Crystal; Space group; Functional; Remark; Result; experiment
Mn2O(OH)3; C2/m, monoclinic; r²SCAN+U+rVV10; -; computed min. direct gap 0.86 eV; -
sodium lithium oxide NaLiO; I4/mmm, tetragonal; r²SCANh; -; "computed min. direct gap 3.16 eV; density 1.71 g/cm³; E_compound − E_competing phases 135 meV atom⁻¹"; -
Yb2ScTaO6; Fm-3m; HSE06 hybrid DFT; -; computed min. direct gap 2.38 eV; -
Ni3S2Br2; P6_3mc, hexagonal; r²SCAN+rVV10; -; computed min. direct gap 1.44 eV; -
Tl5Se2I; I4/mcm, tetragonal; HSE06+D3; -; "computed min. direct gap 0.88 eV; density 8.87 g/cm³; E_compound − E_competing phases -9 meV atom⁻¹"; -
cesium thallium scandium fluoride Cs2TlScF6; R3, rhombohedral; HSE06 hybrid DFT; -; computed min. direct gap 6.87 eV; -
cesium lead oxide Cs2PbO2; P-1, triclinic; HSE06 hybrid DFT; -; "computed min. direct gap 2.70 eV; computed band gap including spin-orbit coupling 2.69 eV"; -
BiCdS2Cl; Pnma, orthorhombic; HSE06 hybrid DFT; -; computed min. direct gap 2.82 eV; -
BaV2O6; C2/m; HSE06 hybrid DFT; -; computed min. direct gap 4.01 eV; -
Be2(SO4)F2; C2; HSE06 hybrid DFT; -; computed min. direct gap 9.21 eV; -
strontium praseodymium oxide Sr3Pr4O9; R3, rhombohedral; HSE06 hybrid DFT; 4f levels left out; computed min. direct gap 4.74 eV; -
thallium molybdenum bromide Tl3Mo2Br9; P1, triclinic; r²SCAN+rVV10; -; computed min. direct gap 2.03 eV; -
Hg3MnTe4; P-43m; HSE06 hybrid DFT; -; computed min. direct gap 0.76 eV; -
Ni3HfB2O8; P2_1/c, monoclinic; r²SCAN+U; -; computed min. direct gap 3.65 eV; -
cubic BAs; F-43m, cubic; HSE06 hybrid DFT; -; computed min. direct gap 4.11 eV; smallest direct gap = 4.12 eV (zinc blende, 300 K, spectroscopic ellipsometry)
yttrium copper tungsten oxide YCuW2O8; P-1, triclinic; HSE06 hybrid DFT; -; computed min. direct gap 2.56 eV; -
cesium silver fluoride CsAg2F5; C2/c, monoclinic; r2SCAN meta-GGA; -; computed min. direct gap 0.64 eV; -
calcium aluminum carbide CaAl2C2; P-3m1, trigonal; HSE06 hybrid DFT; -; "computed min. direct gap 2.77 eV; density 3.04 g/cm³; E_compound − E_competing phases -77 meV atom⁻¹"; -
Si3N2H3Cl7; Cm, monoclinic; HSE06 hybrid DFT; -; computed min. direct gap 7.08 eV; -
BaInGeH; P3m1; HSE06 hybrid DFT; -; "computed min. direct gap 0.83 eV; density 5.67 g/cm³; E_compound − E_competing phases -32 meV atom⁻¹"; -
Hg5O4I2; C2/m, monoclinic; HSE06 hybrid DFT; -; computed min. direct gap 2.70 eV; -
rubidium sodium gold sulfide RbNa2AuS2; C2/c, monoclinic; HSE06 hybrid DFT; -; "computed min. direct gap 3.60 eV; density 4.18 g/cm³"; -
CuAlSiSe4; I-4, tetragonal; HSE06 hybrid DFT; -; computed min. direct gap 2.25 eV; -
SrCaSi2N4; P21; HSE06 hybrid DFT; -; computed min. direct gap 5.14 eV; -
cesium yttrium manganese selenide CsYMnSe3; Cmcm, orthorhombic; HSE06 hybrid DFT; -; computed min. direct gap 3.03 eV; -
lithium iridium oxide Li4IrO4; I4/m, tetragonal; r2SCAN meta-GGA; -; computed min. direct gap 1.27 eV; -
YP3O9; P-6c2, hexagonal; r2SCAN meta-GGA; -; computed min. direct gap 6.47 eV; -
LiGeI3; Cm; HSE06 hybrid DFT; -; computed min. direct gap 3.20 eV; -
potassium palladium selenide K2PdSe2; Immm, orthorhombic; HSE06 hybrid DFT; -; computed min. direct gap 2.35 eV; -
LiReO4; P3121; HSE06 hybrid DFT; -; computed min. direct gap 6.00 eV; -
strontium magnesium arsenide SrMg2As2; P-3m1, trigonal; HSE06 hybrid DFT; -; computed min. direct gap 2.38 eV; -
GaOF; Pmmn, orthorhombic; HSE06 hybrid DFT; -; computed min. direct gap 5.08 eV; -